trigonal Ga4Al4P7As (P3m1, trigonal) / LDA (remark: doubtful: it includes the strain energy of another functional's geometry) / formation energy: -0.48 eV per atom
NaNbO3 (R3c), (11-20) surface, 11.0 Å film / PBEsol / VBM depth below vacuum: 6.49 eV
tetragonal SnPbS2 (P4/mmm, tetragonal) / r²SCAN / lattice parameter along the a axis: 4.173 angstrom / length of lattice vector c: 5.901 angstrom
orthorhombic ordered GeS0.5Se0.5 (Pmc2_1, orthorhombic), two-dimensional crystal, N = 3 layers / PBE0@PBE / calculated VBM–CBM gap: 2.09 eV [measured: bulk GeS0.5Se0.5 (alloy, Pnma): band gap 1.28 eV (optical absorption)]